First-principles data

cubic cadmium selenide (F4̄3m) / LDA / bulk elastic modulus: 58 GPa; vs experiment: CdSe (P63mc): bulk modulus = 53.4 GPa
Ca₂CuO₃ (dicalcium cuprate) (Immm), (010)-oriented surface, 7.6-Å-thick slab / MACE-MPA-0 (machine-learned potential) / surface formation energy: 1.03 J/m2
CoPd₃Ge₂Si₂ (Pm) / SevenNet-0 (machine-learned potential) / cell volume per atom: 15.0 Å³/atom
CoNiSi₂ (Pmn2₁) / r2SCAN / average DOS within approximately ±0.2 eV of the Fermi level: 0.301 states/eV per atom
Sr2HfTiO6 (I4/m), (100) surface, 8.5 Å film / PBE / ⟨dNN⟩: 2.053 Å / film thickness measured between the outermost atomic centers: 7.698 Å / minimum interatomic distance: 1.766 Å
PtPd₂NiSiGe₃ (Pm) / PET-OMat-S (machine-learned potential) / cell volume per atom: 15.6 Å³/atom
Ga3AlS6 (R3), Pb substituting for Ga (site 2 of 3), 1 in 9 / HSE06+D3(BJ) (remark: doubtful) / calculated widest band gap in the vicinity of the Fermi level: 0.377 eV / net spin magnetic moment per cell: 0.977 Bohr magnetons
SnO₂ (stannic oxide) (P3₁21) / PBE / GH: 6.74 GPa / Hill Young's modulus EH: 17.68 GPa / second-order elastic constant C11: 20.05 GPa / second-order elastic constant C12: 11.39 GPa / second-order elastic constant C13: 10.25 GPa / second-order elastic constant C33: 43.03 GPa; vs experiment: SnO2 (P42/mnm): shear modulus = 98 GPa (polycrystal, ultrasonic), Young's modulus = 263 GPa (298 K)
WMoN₂ (Pnnm), (100)-oriented surface, 7.4-Å-thick slab / PBEsol / average DOS within approximately ±0.2 eV of the Fermi level: 0.424 states/eV per atom
w-aluminum nitride, selenium at the nitrogen position, doped at 1 in 18, biaxially strained by +0.75% in the (0001) plane / PBEsol / substitutional energy: 5.75 eV
t-barium tetrafluorostannate / r2SCAN+D3(BJ) / cell length a: 4.320 Å / unit cell dimension c: 10.81 Å; vs experiment: a = 4.344, c = 11.232 Å (tetragonal, powder, precipitated and leached in water, crystallites about 14 by 46 nm, X-ray diffraction)
Heusler Co2MnGa (Fm-3m) / MACE-MPA-0 (machine-learned potential) / cell volume per atom: 11.8 Å³/atom
BiSb3Te6 (Cm), neutral Te vacancy (site 6 of 6), 30-atom cell, from the pure elements / LDA / ΔEf: 1.83 eV
CoNiSi₄ (R3̄m), (112̄0)-oriented surface, 5.7-Å-thick slab / LDA (remark: doubtful: it includes the strain energy of another functional's geometry) / surface formation energy: 1.98 J/m2
WC-type tungsten mononitride, (112̄0)-oriented surface, 5.7-Å-thick slab / PBE (remark: doubtful: it includes the strain energy of another functional's geometry) / surface formation energy: 2.01 J/m2
PbSiGe₂ (R3m) / PET-OMat-S (machine-learned potential) / second-order elastic constant C44: 21.98 GPa
SnPtS4 (P2/m), sheet, 2 layers / PBE+D3(BJ) / orientationally averaged effective hole mass (harmonic average): 0.849 m₀
AgCu₂AuSn₂ (I4mm) / PET-MAD-S 1.6 (machine-learned potential) / frequency of the lowest Γ-point optical mode (negative values denote imaginary frequencies): 43.17 1/cm
In2SbI (P63mc), sheet, 3 layers / r2SCAN+D3(BJ) (remark: doubtful) / electron affinity: 3.76 eV
PdNiGe₂ (P2₁/m), (010)-oriented surface, 7.0-Å-thick slab / PBE (remark: doubtful: it includes the strain energy of another functional's geometry) / surface formation energy: 1.32 J/m2
PtPdSi2 (Pmn21), Sb substituting for Si (site 2 of 2), 25% Sb / r2SCAN / cell length a: 3.672 Å / b: 5.760 Å / unit cell dimension c: 6.249 Å / mean distance between the dopant and its 8 nearest neighbours: 2.819 Å / ΔV/V (per-atom volumes): 10.51 %
ZrNbN2 (P-6m2) / PBE / average DOS within approximately ±0.4 eV of the Fermi level: 0.382 states/eV per atom
BaFe₂S₃ (Cmcm) / PBE (remark: doubtful) / cell volume per atom: 20.2 Å³/atom; vs experiment: volume = 21.70 Å³/atom (diffraction)
ScInN₂ (P3m1), (112̄0)-oriented surface, 3.6-Å-thick slab / r2SCAN+D3(BJ)-ATM / surface formation energy: 1.61 J/m2
In₈Se₅S₃ (Cm), 2D slab, 1-layer / PBE+D3(BJ) / electron affinity: 4.35 eV
In₂GaAl₂P₅ (Cm) / r2SCAN+rVV10 / calculated widest band gap in the vicinity of the Fermi level: 1.533 eV / calculated energy gap between occupied and unoccupied states: 1.533 eV
CsCl-type MgSc, lead at the magnesium position, 1 of 16 replaced / PBEsol / substitutional energy: -1.26 eV
Au (gold), thin (311)-oriented layer, ~9 Å thick, outermost Au replaced by Al / LDA / average DOS within approximately ±0.2 eV of the Fermi level: 0.370 states/eV per atom
Pb2SSe (R-3m), (11-20) surface, 4.2 Å film / PBE / calculated band gap: 1.68 eV; vs experiment: bulk PbS0.5Se0.5 (alloy, Fm-3m): band gap = 0.33 eV (300 K)
MnP (manganese phosphide), thin (100)-oriented layer, ~10 Å thick, outermost P replaced by B / PBEsol / average DOS within approximately ±0.2 eV of the Fermi level: 0.632 states/eV per atom / spin polarization near EF: -18.45 % / maximum atom-resolved spin moment: 1.832 Bohr magnetons
Cd2Zn2TeSe3 (R3m) / LDA (remark: doubtful) / GH: 12.90 GPa / Hill Young's modulus EH: 36.01 GPa / second-order elastic constant C11: 72.73 GPa / second-order elastic constant C12: 55.33 GPa / second-order elastic constant C13: 39.78 GPa / second-order elastic constant C33: 102.6 GPa
InGa₄Sb₅ (R3m), (112̄0)-oriented surface, 6.7-Å-thick slab / PBE / ⟨dNN⟩: 2.702 Å / film thickness measured between the outermost atomic centers: 5.292 Å / minimum interatomic distance: 2.666 Å